First-principles data

MgZrRu4 in F-43m (+3% biaxial strain in the (001) plane) was studied in r2SCAN+D3(BJ)-ATM, where its volume equals 16.1 Å³/atom.
Within PBEsol, Hg2SeTe in R3m, no. 160 (+3% biaxial strain in the (11-20) plane) is found to have a volume of 32.6 Å³/atom.
YSi2 in Fddd, no. 70 was studied in HSE06, where its volume equals 19.0 Å³/atom. Experiment gives YSi2 (P6/mmm) a volume of 17.71 Å³/atom (diffraction).
Within PBEsol, InAlP2 in P-4m2 (-1.5% biaxial strain in the (100) plane) is found to have a volume of 22.3 Å³/atom.
Within HISS, ZrRuRhGa in F-43m is found to have a volume of 15.1 Å³/atom.
ZnCd2BeSe4 in R3m, no. 160 was studied in r²SCAN, where its volume equals 24.3 Å³/atom.
CoNiCuAl3 in P3m1 (-0.8% biaxial strain in the (11-20) plane) was studied in r²SCAN, where its volume equals 11.8 Å³/atom.
Within HSE06, MgSiO3 post-perovskite in Cmcm is found to have a volume of 8.1 Å³/atom. Experimentally, MgSiO3 (Pbca) has a volume of 10.39 Å³/atom (diffraction).